* potassium copper chloride (KCuCl₂) [R3̄m, no. 166], under biaxial strain of +1% in the (0001) plane: r2SCAN (remark: without LO-TO splitting) top zone-centre optical mode 410 cm^-1
* Sc-Au-Ag compound ScAuAg [I4mm, no. 107], uniaxial strain ε = -2% along [110]: HSE06 (remark: without LO-TO splitting) top zone-centre optical mode 219 cm^-1
* In4Al2N3P3 [C222]: PBEsol (remark: without LO-TO splitting) top zone-centre optical mode 559 cm^-1
* Cu2NiSiS4 [I-42m]: SevenNet-l3i5 (machine-learned potential) (remark: not the ground state; without LO-TO splitting) top zone-centre optical mode 451 cm^-1
* Ga₅As₄Sb [I4̄m2, no. 119]: r2SCAN (remark: without LO-TO splitting) top zone-centre optical mode 273 cm^-1
* calcium palladium antimonide (CaPd₂Sb) [R3̄m, no. 166]: PBEsol (remark: without LO-TO splitting) top zone-centre optical mode 206 cm^-1
* Al₄Se₃STe₂ [C2, no. 5]: HISS (remark: without LO-TO splitting) top zone-centre optical mode 438 cm^-1
* Ti4RuCu [P4/mmm]: HSE06 (remark: without LO-TO splitting) top zone-centre optical mode 344 cm^-1
* In2Ge2ScGaSe6 [C2]: r2SCAN (remark: without LO-TO splitting) top zone-centre optical mode 221 cm^-1
* Ti₄SiC₂As [P6̄m2, no. 187]: PBEsol (remark: without LO-TO splitting) top zone-centre optical mode 628 cm^-1
* Mg3Hg3Se5Te [P3m1]: PBEsol (remark: without LO-TO splitting) top zone-centre optical mode 294 cm^-1
* BaPdPO₆ [P312, no. 149]: r2SCAN (remark: without LO-TO splitting) top zone-centre optical mode 744 cm^-1
* Cd₂Zn₃S₂Se₃ [R3m, no. 160], under biaxial strain of +1% in the (112̄0) plane: r2SCAN (remark: without LO-TO splitting) top zone-centre optical mode 318 cm^-1
* Cu2ZnSiS2Te2 [C2]: HSE06 (remark: without LO-TO splitting) top zone-centre optical mode 480 cm^-1
* zinc sulfide (ZnS) [R3m, no. 160], under biaxial strain of +3% in the (0001) plane: PBEsol (remark: without LO-TO splitting) top zone-centre optical mode 328 cm^-1 [lab value: unstrained ZnS (F-43m): highest zone-centre phonon = 277.5 cm⁻¹ (16 K, Raman scattering)]
* BaNi3Ag2 [P6/mmm], on the lattice of BaPt3Ag2: MACE-MPA-0 (machine-learned potential) (remark: without LO-TO splitting) top zone-centre optical mode 150 cm^-1
* strontium zinc oxide (Sr₂ZnO₃) [Pnma, no. 62]: rigid-ion Morse (force field) (remark: without LO-TO splitting) top zone-centre optical mode 595 cm^-1
* Cs5AgCl4 [I4/mmm], -0.8% uniaxial strain along [001]: PBEsol (remark: without LO-TO splitting) top zone-centre optical mode 139 cm^-1
* magnesium zinc selenide (MgZnSe₂) [R3m, no. 160]: optPBE-vdW (remark: without LO-TO splitting) top zone-centre optical mode 285 cm^-1
* PbSnSSe [P2/m, no. 10], under biaxial strain of -0.8% in the (010) plane: PBEsol (remark: without LO-TO splitting) top zone-centre optical mode 205 cm^-1
* manganese arsenide (Mn₂As) [P4/nmm, no. 129], uniaxial strain ∥ [100]: +3%, transverse dimensions constant: r2SCAN (remark: without LO-TO splitting) top zone-centre optical mode 254 cm^-1
* Cd₂Zn₄SeS₅ [P1, no. 1]: PBEsol (remark: without LO-TO splitting) top zone-centre optical mode 324 cm^-1
* KGaSi [P-6m2]: PET-MAD-S 1.6 (machine-learned potential) (remark: without LO-TO splitting) top zone-centre optical mode 368 cm^-1
* Ge₂Sn₄SiC [Amm2, no. 38]: PBEsol (remark: without LO-TO splitting) top zone-centre optical mode 493 cm^-1
* ScAgSeTe [R3̄m, no. 166], under an applied pressure of 1.5 GPa: r2SCAN (remark: without LO-TO splitting) top zone-centre optical mode 228 cm^-1
* InPO₄ [I4̄, no. 82]: PBEsol (remark: without LO-TO splitting) top zone-centre optical mode 1019 cm^-1
* Ba-Sr-La-Ca compound Ba₂SrLa₃Ca₆ [I4mm, no. 107]: PBEsol (remark: without LO-TO splitting) top zone-centre optical mode 153 cm^-1
* Ba-Pd-Zn compound BaPdZn₂ [R3m, no. 160]: PET-OMAD-S (machine-learned potential) (remark: without LO-TO splitting) top zone-centre optical mode 201 cm^-1
* orthorhombic LaScO₃ [Pnma, no. 62], uniaxial strain ε = +2.4% along [010]: r2SCAN (remark: without LO-TO splitting) top zone-centre optical mode 664 cm^-1
* copper aluminum selenide (CuAlSe₂) [P4₂/m, no. 84], under biaxial strain of +2.25% in the (001) plane: r2SCAN (remark: without LO-TO splitting) top zone-centre optical mode 435 cm^-1
* strontium lead tin oxide (SrPbSn₂O₆) [R3, no. 146], uniaxial strain ε = +0.8% along [0001]: r2SCAN (remark: without LO-TO splitting) top zone-centre optical mode 611 cm^-1
* hafnium tin zirconium carbide (HfSn₃Zr₄C₂) [Fmmm, no. 69]: PBEsol (remark: without LO-TO splitting) top zone-centre optical mode 585 cm^-1